DFT results

formula & symmetry & system & theory & volume [Å³/atom] & experimental value \\
\hline
chalcopyrite copper aluminum ditelluride & - & -0.75% axial strain in the [001] direction & DFT-PBEsol & 27 & - \\
ilmenite-type zinc metastannate & R$\bar{3}$ & -0.5% axial strain in the [0001] direction & DFT-PBEsol & 11 & - \\
LaCoO3 & R-3c & -1% biaxial strain in the (0001) plane & DFT-PBEsol & 11 & unstrained LaCoO3 (Pm-3m): volume = 11.15 Å³/atom (diffraction) \\
SnAuScS$_{4}$ & Imma & - & DFT-HSE06 & 22 & - \\
Co$_{5}$Zr & F$\bar{4}$3m & - & DFT-r2SCAN & 13 & - \\
CrTa$_{11}$ & Cmmm & -0.8% isotropic strain within the (100) plane & PET-OMat-S (machine-learned potential) & 18 & - \\
Ti2ZrRuN4 & P-6m2 & - & DFT-HSE06 & 10 & - \\
AgAuTi & I4mm & - & DFT-HSE06 & 17 & - \\
ordered Sc$_{0.25}$Al$_{0.5}$Ga$_{0.25}$N & Cmmm & - & DFT-HSE06 & 9 & - \\
ordered RuAs$_{1.5}$P$_{0.5}$ & Pm & +1.2% isotropic strain within the (001) plane & DFT-PBEsol & 16 & - \\
KGaGeO4 & I-4 & -2% uniaxial strain along [110] & CHGNet 0.3.0 (machine-learned potential) & 17 & - \\
stannite-type ZnCu$_{2}$SiTe$_{4}$ & - & - & SevenNet-0 (machine-learned potential) & 27 & - \\